compound; space group; case; experiment; theory; remark; highest optical phonon frequency at Γ [1/cm]
MgZnO2; P4/mmm; +1% uniaxial strain along [100]; -; DFT-LDA; without LO-TO splitting; 522
KSrCO3F; P-6m2; -; -; DFT (PBEsol); without LO-TO splitting; 1430
trigonal Cd2SeTe; P3m1; -0.5% isotropic strain within the (11-20) plane; -; DFT-LDA; without LO-TO splitting; 185
monoclinic ScAlO3; C2/m; -; -; SevenNet-0 (machine-learned potential); without LO-TO splitting; 743
3C-SiC; F-43m; +3% isotropic strain within the (111) plane; unstrained SiC (3C (zinc blende), F-43m): highest zone-centre phonon = 797.5 cm⁻¹ (292 K, FTIR reflectance); DFT (PBEsol); without LO-TO splitting; 774
hexagonal V10Sn3Si3; P-62m; -; -; SevenNet-0 (machine-learned potential); without LO-TO splitting; 423
tetragonal Ga2Al2AsSb3; P-4m2; -; -; MACE-MPA-0 (machine-learned potential); without LO-TO splitting; 298
cubic Sr2CaMoO6; Fm-3m; -; -; SevenNet-0 (machine-learned potential); without LO-TO splitting; 814
triclinic Al4PAsSb2; P1; -; -; PET-OMat-S (machine-learned potential); without LO-TO splitting; 384
O3-NaRhO2; R-3m; -; -; DFT (PBEsol); without LO-TO splitting; 516
Sc2GaAlO6; R3; -; -; DFT (PBEsol); without LO-TO splitting; 665
orthorhombic Ti4TaNb2Al9; Pmmm; -; -; PET-OMat-S (machine-learned potential); without LO-TO splitting; 328